Calculated properties

CdO₂Zn [P4/mmm] | r²SCAN | average volume per atom: 11.6 Å³/atom
CSiSnTa [P3m1] | PBE (remark: doubtful: it includes the strain energy of another functional's geometry) | E_form: 0.56 eV per atom
kyanite (Al2SiO5) [P-1] | PBE | E_form: -2.85 eV per atom; vs experiment: formation enthalpy = -2596 kJ/mol (kyanite, 298 K, adjusted within uncertainties for consistency among polymorphs, calorimetry and phase equilibria)
Cu | PBEsol | elastic modulus C44: 91.83 GPa | Poisson's ratio νH in the Hill approximation: 0.341 | speed of sound (longitudinal, polycrystalline): 5.114 km s⁻¹ | polycrystalline transverse sound velocity: 2.512 km s⁻¹ | Debye temperature from elastic wave velocities: 373.7 K; vs experiment: C44 = 75.4 GPa (fcc), Poisson's ratio = 0.35 (298 K), longitudinal speed of sound = 4760 m/s (fcc), transverse speed of sound = 2.26 km/s (293 K, isotropic solid), Debye temperature = 310 K (fcc, approximate, temperature dependent)
MoSe₈Sn₂V [P2/m] | LDA | theoretical VBM–CBM gap: 0.00 eV
M'-type O₄TaY, biaxial ε∥ = +3%, (100) plane | HSE06@PBE | theoretical VBM–CBM gap: 5.96 eV; vs experiment: O4TaY (P2/c): optical gap = 5.1 eV (at an unstated temperature, from absorption and luminescence, on a powder)
CdHgTe₂ [P-4m2] | PBEsol | average volume per atom: 34.4 Å³/atom
NbO₆SnSr₂ [P4/mmm] | SevenNet-0 (machine-learned potential) (remark: without LO-TO splitting) | highest optical phonon frequency at Γ: 617 cm⁻¹
ThCr2Si2-type LaCo2P2 [I4/mmm], +1% biaxial strain in the (110) plane | PBEsol | density of states N(E) averaged over approximately EF ± 0.2 eV: 0.825 states/eV per atom | elastic strain energy: 1.755 meV atom⁻¹ | average in-plane stress (σxx + σyy)/2 (tensile > 0): 2.067 GPa
BaBPF10 [P-62m], +1.5% biaxial strain in the (0001) plane, other dimensions held | PBE (remark: doubtful) | directionally averaged hole effective mass (harmonic mean): 7.861 m₀
GaLiMg₂ [Fm-3m] | WC | density of states N(E) averaged over approximately EF ± 0.2 eV: 0.276 states/eV per atom | mean magnitude of the group velocity on the Fermi surface: 6.772 10⁵ m/s
MoReS₂Se₂ [Cm], [010] axis strained by -2.4%, remaining dimensions unchanged | LDA (remark: doubtful: the cells may differ in a second way, such as a distortion that only some of them made, so their differences needn't come from the stated change) | density of states N(E) averaged over approximately EF ± 0.4 eV: 0.396 states/eV per atom